Simulation summary

[r²SCAN+rVV10] Cs4CaCl6 in R-3c, No. 167: bulk modulus = 17 GPa
[GW (G₀W₀@r²SCAN)] KAlTe2 in I4/mcm, No. 140, start: r²SCAN: calculated band gap = 3.04 eV
[the study of doping limits (r²SCAN, against HSE06's band edges)] Ca6PbO8 in Fm-3m, No. 225: n-type doping limit below the conduction-band bottom = 0.38 eV, p-type doping limit above the valence-band top = 1.94 eV
[r²SCAN] Fe2Co2Al in R-3m, No. 166: largest atomic moment = 2.84 μB, magnetisation = 1.71 T, size of the spin polarisation at Fermi level = 24 %, lead of parallel spins over the best other order = 178 meV per magnetic atom
[r²SCAN] LaNiSb2 in P4/nmm, No. 129: volume = 24.6 Å³ per atom
[RPBE] Sr2PdIn3 in Cm, No. 8, (20-1) facet: adsorption energy of H by RPBE = -0.09 eV
[r²SCAN+rVV10] TiSeBr in P21/m, No. 11, (10-1) facet: surface energy = 0.27 J/m²
[r²SCAN] K3BiO3 in I-43m, No. 217: bulk modulus = 29 GPa
[r²SCAN] Y2CoC in Cmcm, No. 63: density = 5.46 g/cm³, energy above competing phases = 165 meV/atom, cohesive energy = 5.32 eV/atom, states at Fermi level = 0.63 per eV per atom
[r²SCAN] CaBe8Cd7Ge16P32 in I-4, No. 82, (100) facet: surface energy = 1.40 J/m²
[r²SCAN] Gd2In in P63/mmc, No. 194: volume = 28.9 Å³ per atom [measured: volume 28.57 Å³/atom (diffraction)]
[r²SCAN+rVV10] Ti3TaIn2 in P4/mmm: formation energy = -0.20 eV per atom
[HSE] Ca24FeRu5O36 in P-3, No. 147: calculated band gap = 0.00 eV
[the study of a defect (r²SCAN, against HSE06's band edges)] Ca6Si2O in P21/c, interstitial Be: defect's formation energy in mid-gap, under the growth that favours it = 1.83 eV, interstitial's formation energy in mid-gap, from its element = 1.72 eV
[r²SCAN] La2NiGa in P21/m, interstitial C: binding energy of one added C atom = -0.52 eV, volume that one added C atom takes up = 6.3 Å³, change of the cell's net moment with one C atom added = 0.00 μB
[HSE] scheelite-type strontium molybdate(VI): calculated least direct gap = 5.24 eV
[r²SCAN] TaNb3 in Fm-3m, (331) surface: surface energy = 2.48 J/m²
[r²SCAN+rVV10] ZrBe2 in P6/mmm, No. 191: net magnetic moment = 0.00 μB per atom
[r²SCAN] Zr2Ni6Si in C2/m, No. 12: density = 8.15 g/cm³, energy above competing phases = 19 meV/atom, cohesive energy = 5.46 eV/atom, states at Fermi level = 0.68 per eV per atom
[r²SCAN+U] GdY3Fe4O12 in Pm, No. 6: shear modulus = 90 GPa, Young's modulus = 234 GPa
[r²SCAN+U] CrVW2O8 in C2/m, No. 12: volume = 10.8 Å³ per atom
[r²SCAN] HfIrGe in Pnma, No. 62, (101) facet: work function = 3.98 eV
[r²SCAN+rVV10] Pd4Zn in R-3m, (01-18) surface: surface energy = 1.84 J/m²
[r²SCAN+rVV10] AgCuIn2Sn2S8 in C2221, No. 20: volume = 21.4 Å³ per atom
[r²SCAN+rVV10] La3Pd4 in R-3, No. 148: shear modulus = 17 GPa, Young's modulus = 48 GPa
[r²SCAN] Mn3N in P6322, No. 182, (10-10) facet: surface energy = 1.48 J/m²
[r²SCAN] InTe2 in Cmcm, No. 63, (130) facet: adsorption energy of whole H2O in r2SCAN = -0.48 eV
[optB86b-vdW] 1T-platinum(IV) selenide: formation energy = -0.38 eV per atom
[HSEsol] Ag32Zr7TiSe32 in I-42m, No. 121: calculated band gap = 1.80 eV
[GGA-PBEsol] B2 ScZn in Pm-3m: density = 5.09 g/cm³, energy above competing phases = -54 meV/atom, states at Fermi level = 0.99 per eV per atom
[r²SCAN+rVV10] In2TeS in P-6m2: net magnetic moment = 0.00 μB per atom
[GGA-PBEsol] Ni7PdSi8 in P-1, No. 2, (1-10) facet, spin-restricted: surface energy = 1.89 J/m²